Simulation summary

InAlSb2 [P3m1], -1.5% biaxial strain in the (0001) plane by WC → calculated band gap 0.48 eV
ordered W$_3$Ga$_{0.5}$Al$_{0.5}$ [Pm-3] by PBEsol → calculated band gap 0.00 eV
YAlN$_2$ [Pm] by PBEsol → calculated band gap 0.94 eV
La$_3$ReO$_8$ [Cmcm], +2.25% [010]/[100] shear strain by PBEsol → calculated band gap 1.83 eV
t-hafnium dioxide by GW (G0W0 from PBE) → calculated band gap 6.35 eV [experimental value: HfO2 (monoclinic, P21/c): band gap = 5.7 eV]
BiSbCl [Cm] by r2SCAN+D3(BJ) → calculated band gap 0.24 eV
GeSn3O4, sheet by HSE06 → calculated band gap 3.30 eV
ordered AlSb$_{0.75}$As$_{0.25}$ [P-43m] by GW (G0W0 from PBE) → calculated band gap 1.32 eV
InGaAl₂N₄ [Pm, no. 6] by HSEsol → calculated band gap 2.85 eV
In$_4$Ga$_3$AlN$_8$ [Pm], biaxial ε$_∥$ = +2%, (001) plane by HSE06@PBE → calculated band gap 1.46 eV
HfSi$_2$O$_6$ [C222], biaxial ε$_∥$ = -0.8%, (100) plane by PBEsol → calculated band gap 5.00 eV
Si$_2$CGe [I-42d], +2% biaxial (001) strain at constant perpendicular cell length by PBE0@PBE → calculated band gap 1.57 eV
InS [P63/mmc] by HSE06 → calculated band gap 1.69 eV [experimental value: InS (β, orthorhombic, Pnnm): band gap = 2.07 eV (indirect)]
Mo$_3$SnTe$_8$ [Pmm2] by PBE → calculated band gap 0.00 eV
rocksalt magnesium selenide [Fm-3m] by r2SCAN → calculated band gap 2.45 eV [experimental value: MgSe (zinc blende, F-43m): band gap = 4.05 eV (300 K)]
thortveitite-type magnesium pyroarsenate, biaxial ε$_∥$ = +1%, (001) plane by PBE0@PBE → calculated band gap 5.64 eV
Ga$_2$AlBN$_4$ [Pm] by LDA → calculated band gap 2.61 eV
ordered TiSi$_{0.75}$Ge$_{0.25}$ [P2/m], biaxial ε$_∥$ = +1%, (100) plane by PBEsol+SOC → calculated band gap 0.00 eV
GaAl$_2$N$_3$ [Cm], biaxial ε$_∥$ = +2.4%, (001) plane by r2SCAN → calculated band gap 3.38 eV [experimental value: GaAl2N3 (alloy, P63mc): band gap = 4.87 eV (film, optical transmittance and reflectance)]
CoAgCu [P3m1], +3% [11-20]/[0001] shear strain by AM05 → calculated band gap 0.00 eV
ordered K$_{1.5}$Li$_{0.5}$O [Pn-3m] by HSE06 → calculated band gap 2.96 eV
LaGd$_3$O$_6$ [P3m1] by HSEsol → calculated band gap 5.28 eV
ZrWC [P3m1], -1.5% biaxial strain in the (11-20) plane by r2SCAN → calculated band gap 0.00 eV
Ag$_2$ZnGeH$_8$ [P3m1] by AM05 → calculated band gap 0.00 eV
ordered In$_{1.5}$Ga$_{0.5}$S$_3$ [R3] by HSE06@PBE → calculated band gap 1.02 eV
beta-InSe [P63/mmc] by PBE+D3(BJ) → calculated band gap 0.36 eV [experimental value: band gap = 1.34 eV (12 K, photoluminescence)]
Sn$_5$MgO$_6$ [P4mm], biaxial ε$_∥$ = +0.75%, (001) plane by HSE06@PBE → calculated band gap 1.04 eV
Fe3C [Pnma] by revPBE → calculated band gap 0.00 eV [experimental value: band gap = 0 eV (a metal, no gap)]
In$_2$GaAlAs$_4$ [P3m1] by LAK → calculated band gap 0.52 eV
Y$_2$Sc$_3$N$_5$ [R-3m], -2.25% biaxial (10-10) strain at constant perpendicular cell length by LDA → calculated band gap 0.00 eV
3R-MoSSe [R3m] by PBE0@PBE → calculated band gap 1.76 eV [experimental value: MoSSe (Janus 1H monolayer, P3m1): optical gap = 1.75 eV (monolayer, 77 K, photoluminescence)]
Cd$_3$SeTe$_2$ [C222] by LDA → calculated band gap 0.00 eV